Task: estimate the HSE06 result for PtIn2 (space group Fm-3m) (+0.75% uniaxial strain along [110]).
Answer: mean density of states in a window of roughly ±0.2 eV centred on EF 0.331 states/eV per atom, average Fermi velocity 13.17 10⁵ m/s, strain-induced change in total energy 0.391 meV per atom and uniaxial stress (tension positive) 0.863 GPa

Task: estimate the v2-sregTM result for trigonal BiPtBaO6 (space group P312, #149) (uniaxial strain ε = +1% along [11-20]).
Answer: mean density of states in a window of roughly ±0.2 eV centred on EF 0.870 states/eV per atom

Task: estimate the WC result for fcc Au (uniaxial strain ε = -3% along [001]).
Answer: mean density of states in a window of roughly ±0.2 eV centred on EF 0.287 states/eV per atom, average Fermi velocity 13.31 10⁵ m/s, direction-averaged Drude plasma frequency 8.876 eV, unscreened plasma energy in the basal plane 8.902 eV, free-carrier plasma energy in the c direction 8.825 eV and orientation-averaged ρλ product 8.402 10⁻¹⁶ Ω m²
Experimentally, unstrained Au (Fm-3m) has a plasma energy of 9.03 eV, a plasma energy of 9.02 eV (Drude fit to measurements, epsilon infinity taken as 1) and a plasma energy of 8.7 eV.

Q: What does PBEsol give for cubic InMn (space group Pm-3m, #221) (remark: not the ground state)?
A: The mean density of states in a window of roughly ±0.2 eV centred on EF is 0.927 states/eV per atom, the average Fermi velocity is 3.462 10⁵ m/s, the spin polarization P close to the Fermi level is -59.61 % and the maximum local spin moment is 3.174 μB.

Task: estimate the TM result for cubic Zn2AuHf (space group F-43m, #216).
Answer: mean density of states in a window of roughly ±0.2 eV centred on EF 0.326 states/eV per atom and average Fermi velocity 7.149 10⁵ m/s

Task: estimate the LDA result for orthorhombic Pt2MoW (space group Pmmm, #47).
Answer: mean density of states in a window of roughly ±0.2 eV centred on EF 0.767 states/eV per atom and average Fermi velocity 3.847 10⁵ m/s

Q: What does r2SCAN give for tetragonal BaLiN (space group P42/mmc, #131) (fixed LiSrN cell)?
A: The mean density of states in a window of roughly ±0.2 eV centred on EF is 0.066 states/eV per atom.

Q: What does rMS-RPBEl give for cubic NiGe (space group P213, #198) (remark: doubtful: the average over energy may be far from the value at the Fermi level itself, and can even change the other way)?
A: The mean density of states in a window of roughly ±0.2 eV centred on EF is 0.417 states/eV per atom.

Q: What does MN15-L give for monoclinic Al2InNAs2 (space group Cm, #8)?
A: The mean density of states in a window of roughly ±0.2 eV centred on EF is 0.038 states/eV per atom.

Task: estimate the HSE06 result for TiCu2Ag (space group P4mm).
Answer: mean density of states in a window of roughly ±0.2 eV centred on EF 0.579 states/eV per atom and average Fermi velocity 4.306 10⁵ m/s

Q: What does HSE06 give for monoclinic Y4CNS2 (space group P2/m, #10)?
A: The mean density of states in a window of roughly ±0.2 eV centred on EF is 0.192 states/eV per atom.

Q: What does PBEsol give for Mg3Y2Zr (space group P4/mmm)?
A: The mean density of states in a window of roughly ±0.2 eV centred on EF is 1.113 states/eV per atom, the polycrystalline shear modulus in the Voigt-Reuss-Hill approximation is 22.92 GPa, the Young's modulus E in the Hill approximation is 59.70 GPa, the elastic constant C11 is 62.20 GPa, the elastic constant C12 is 45.67 GPa and the elastic constant C13 is 45.33 GPa.

Task: estimate the WC result for hexagonal Ni2W (space group P6/mmm, #191).
Answer: mean density of states in a window of roughly ±0.2 eV centred on EF 0.799 states/eV per atom and average Fermi velocity 4.137 10⁵ m/s

Q: What does MS2 give for hexagonal AlAgV4C2 (space group P-6m2, #187)?
A: The mean density of states in a window of roughly ±0.2 eV centred on EF is 0.574 states/eV per atom.

Task: estimate the PBEsol+SOC result for tetragonal Zn3AuPd2 (space group P4/mmm, #123) (pressurized to 10 GPa).
Answer: mean density of states in a window of roughly ±0.2 eV centred on EF 0.285 states/eV per atom

Task: estimate the HSE06 result for tetragonal InAu2 (space group I4/mmm, #139) (fixed Au2Al cell).
Answer: mean density of states in a window of roughly ±0.2 eV centred on EF 0.192 states/eV per atom and average Fermi velocity 14.45 10⁵ m/s

Task: estimate the LDA result for trigonal SnAg2STe2 (space group P3m1, #156).
Answer: mean density of states in a window of roughly ±0.2 eV centred on EF 0.579 states/eV per atom

Task: estimate the PBEsol result for tetragonal In4AuCu (space group P4/mmm, #123).
Answer: mean density of states in a window of roughly ±0.2 eV centred on EF 0.334 states/eV per atom, direction-averaged Drude plasma frequency 7.396 eV, unscreened plasma energy in the basal plane 7.437 eV, free-carrier plasma energy in the c direction 7.313 eV, orientation-averaged ρλ product 10.94 10⁻¹⁶ Ω m² and bulk resistivity × MFP, basal plane 10.90 10⁻¹⁶ Ω m²

Task: estimate the r2SCAN result for tetragonal La2Mg3Ba (space group P4/mmm, #123) (uniaxial strain ε = -3% along [110]).
Answer: mean density of states in a window of roughly ±0.2 eV centred on EF 0.897 states/eV per atom, strain-induced change in total energy 4.233 meV per atom and uniaxial stress (tension positive) -1.332 GPa

Q: What does r2SCAN give for tetragonal Cu5Ag (space group P4/mmm, #123) (uniaxial strain ε = -1.5% along [110])?
A: The mean density of states in a window of roughly ±0.2 eV centred on EF is 0.286 states/eV per atom.

Q: What does TM give for tetragonal NiCoScB2 (space group I-4m2, #119)?
A: The mean density of states in a window of roughly ±0.2 eV centred on EF is 0.387 states/eV per atom.

Task: estimate the PBEsol result for Sr2Mn3As2O2 (space group I-4m2) (on the lattice of Ba2Mn3As2O2).
Answer: mean density of states in a window of roughly ±0.2 eV centred on EF 0.407 states/eV per atom, spin polarization P close to the Fermi level -45.03 % and maximum local spin moment 3.647 μB
Experiment gives unstrained Sr2Mn3As2O2 (I4/mmm) an ordered moment of 3.5 μB (for Mn, 4 K, neutron powder diffraction).

Task: estimate the HSE06 result for tetragonal Ag4Au (space group I4/m, #87).
Answer: mean density of states in a window of roughly ±0.2 eV centred on EF 0.213 states/eV per atom

Task: estimate the HSE06 result for NbAgCu4 (space group F-43m).
Answer: mean density of states in a window of roughly ±0.2 eV centred on EF 0.338 states/eV per atom

Q: What does N12 give for Ni3In (space group P63/mmc) (+4.5% biaxial strain in the (11-20) plane, other dimensions held)?
A: The mean density of states in a window of roughly ±0.2 eV centred on EF is 1.314 states/eV per atom, the spin polarization P close to the Fermi level is -30.37 %, the maximum local spin moment is 0.143 μB, the strain-induced change in total energy is 48.64 meV per atom and the average in-plane normal stress (+ tensile, − compressive) is 12.68 GPa.

Q: What does HSEsol give for hexagonal AlTaHfC (space group P-6m2, #187)?
A: The mean density of states in a window of roughly ±0.2 eV centred on EF is 0.251 states/eV per atom.

Q: What does LDA give for alpha-WB (space group I41/amd, #141)?
A: The mean density of states in a window of roughly ±0.2 eV centred on EF is 0.300 states/eV per atom.

Task: estimate the TM result for tetragonal GaNi2Pd (space group P4/mmm, #123).
Answer: mean density of states in a window of roughly ±0.2 eV centred on EF 0.709 states/eV per atom, average Fermi velocity 2.922 10⁵ m/s, spin polarization P close to the Fermi level -59.05 % and maximum local spin moment 0.404 μB

Task: estimate the vdW-DF3-opt2 result for rhombohedral NbTiC2 (space group R3m, #160).
Answer: mean density of states in a window of roughly ±0.2 eV centred on EF 0.477 states/eV per atom and average Fermi velocity 3.193 10⁵ m/s

Task: estimate the SCAN+rVV10 result for cubic PtRu4Ti (space group F-43m, #216) (fixed TiCo4Pt cell).
Answer: mean density of states in a window of roughly ±0.2 eV centred on EF 1.078 states/eV per atom

Task: estimate the PBEsol result for PdFeOTe (space group P4/nmm) (-0.5% uniaxial strain along [110]).
Answer: mean density of states in a window of roughly ±0.2 eV centred on EF 0.796 states/eV per atom, spin polarization P close to the Fermi level -38.09 %, maximum local spin moment 2.714 μB, strain-induced change in total energy 0.244 meV per atom and uniaxial stress (tension positive) -1.127 GPa

Q: What does revTPSS give for tetragonal GaCu3Ti2 (space group P4/mmm, #123) (remark: doubtful)?
A: The mean density of states in a window of roughly ±0.2 eV centred on EF is 0.628 states/eV per atom.